Simulation summary

Within the study of adsorption in BEEF-vdW (on RPBE's structures), the (0001) surface of ScRh4In4 [R-3m] is found to have a BEEF-vdW ensemble uncertainty in the H adsorption energy of 0.12 eV, a BEEF-vdW uncertainty in the adsorption energy of CH3 of 0.09 eV and a BEEF-vdW ensemble uncertainty in the adsorption energy difference between H and CH3 of 0.07 eV. Within r2SCAN+rVV10, stannite CuZn2GaSe4 [I-42m] is found to have a theoretical density of 5.48 g/cm^3, an energy above the lowest-energy combination of other phases of 4 meV per atom and a cohesive energy per atom of 3.36 eV per atom. ZrO2: monoclinic ZrO2 with 1 C and 1 Y added, and 1 Zr removed, in charge state −1, structure b309ad was studied in PBEsol, where its total energy change from the initial state equals -0.20 eV. Within the study of doping limits (r2SCAN+rVV10, against HSE06's band edges), Na3TlI4 [Cmcm] is found to have an n-type dopability limit below the conduction-band minimum (CBM) of 0.80 eV and a p-type Fermi level limit above Ev of -0.22 eV. SrMgP2O7 (strontium magnesium pyrophosphate) [C2/c] was studied in r2SCAN+rVV10, where its calculated bandgap equals 5.0 eV. Within r2SCAN+rVV10, ZnGaTeI [P-3m1] is found to have an E_f of -0.4 eV per atom. Pd6Tl2B [P4/mmm] (without spin polarization) was studied in r2SCAN meta-GGA, where its calculated bandgap equals 0.0 eV. The H_i defect in NaScSe2 [R-3m] was studied in r2SCAN, against HSE06's band edges, where its donor depth below Ec equals 0.92 eV, its acceptor ionisation energy (EA − EV) equals 1.29 eV and its distance of the deepest charge transition level from the closer band edge equals 0.92 eV. Within r2SCAN+rVV10, Na3TbCl6 [P21/c] is found to have an E_f of -2.4 eV per atom. RbLiZnO2 [C2/m] was studied in HSE06 hybrid DFT, where its calculated bandgap equals 3.9 eV. IF5 [I4] was studied in vdW-DF-cx, where its magnetic moment equals 0.0 μ_B/atom. YOI (yttrium oxyiodide) [P4/nmm] was studied in DD-r2SCANH with spin-orbit coupling, where its minimum direct energy gap less the fundamental gap with the dielectric-dependent hybrid DD-r²SCANH equals 0.25 eV. ScInF6 [R-3] was studied in r2SCAN meta-GGA, where its calculated lowest direct bandgap equals 6.91 eV. Within optB86b-vdW, RbLiO [Cmce] is found to have a magnetic moment of 0.0 μ_B/atom. CHA-type SiO2 at 385 K and 1.5 bar (20% Xe in Kr, emptied to 0.02 bar) was studied in PBE-D4, where its uptake difference q_ads − q_des equals 1.14 mmol/g and its fraction released equals 81.3 %. Within r2SCAN meta-GGA, Sb-containing Ge(001) at −3.9% strain in equilibrium with a reservoir of H at Δμ = −0.34 eV is found to have an excess surface free energy per unit area of 0.758 J/m², a potential for clearing of -0.618 eV, a distance in Δμ to the closest phase boundary of 0.28 eV and a ΔE_seg of -1.84 eV. Sr3PO4N [Fmm2] (compare: mixture) was studied in GGA-PBE, where its PBE-optimized volume equals 14.70 A^3/atom and its PBE formation energy equals -2.420 eV per atom. La2ScIn [Fm-3m] was studied in GGA-PBE, where its maximum local moment m_max equals 0.32 Bohr magnetons, its Js equals 0.07 T, its magnitude of the spin polarization at the Fermi level equals 30 % and its energy of the lowest non-ferromagnetic order relative to the ferromagnetic state equals 1.7 meV per magnetic atom. Within HSE06 hybrid DFT, MgGaCl3 [R-3] is found to have a calculated lowest direct bandgap of 4.45 eV. Within r2SCAN meta-GGA, Mg(BF4)2 (magnesium tetrafluoroborate) [R-3] is found to have a theoretical density of 2.41 g/cm^3, an energy above the lowest-energy combination of other phases of 7 meV per atom and a cohesive energy per atom of 5.20 eV per atom. Within r2SCAN meta-GGA, CaPr2Ni2 [P4/mbm] is found to have an E_f of -0.1 eV per atom. Measurements on LuRu (Pm-3m) find a volume of 18.45 Å³/atom (diffraction). Within r2SCAN+rVV10, LuRu [Pm-3m] is found to have a mean atomic volume of 18 A^3/atom. Within the study of a defect (r2SCAN+rVV10, against HSE06's band edges, with one trapped carrier's self-interaction removed), S on Cl's site in orthorhombic CsPbCl3 [Pnma] is found to have a defect capture barrier Eb (classical) of 0.39 eV, a defect formation energy at mid-gap under the most favorable growth conditions of 0.25 eV and a hν_max of the emission band of 1.19 eV. Within HSE06 hybrid DFT, rhombohedral BiAlO3 is found to have a calculated bandgap of 4.2 eV.